{"compound": "MnBiVO5", "space_group": "P1", "system": "Hf substituting for V, 1 in 4", "method": "HSE", "calculated maximum gap around the Fermi energy [eV]": 2.603, "calculated energy gap between occupied and unoccupied states [eV]": 2.603, "total spin magnetic moment of the cell [μB]": 1, "maximum local spin moment [μB]": 4.382, "measured": "undoped MnBiVO5 (P-1): band gap 1.8 eV (powder, diffuse reflectance)"}
{"compound": "La8AsSe4S3", "space_group": "R-3m", "system": "neutral La vacancy (next to 3 S and 3 Se), 32-atom cell", "method": "GGA-PBEsol", "average DOS within approximately ±0.4 eV of the Fermi level [states/eV per atom]": 0.483}
{"compound": "Sc₃Co₂Zn₃", "space_group": "P6̄2m", "system": "neutral native Zn interstitial (Znᵢ), vs. pure elements, 24 atoms/cell", "method": "PET-OMat-S (machine-learned potential)", "E_f [eV]": 0.13}
{"compound": "SrCaHf₂O₆", "space_group": "Imm2", "system": "neutral vacancy on the O sublattice (V_O) (site 1 of 3), cell size N_atoms = 30", "method": "HSE", "calculated maximum gap around the Fermi energy [eV]": 3.438, "calculated energy gap between occupied and unoccupied states [eV]": 1.698}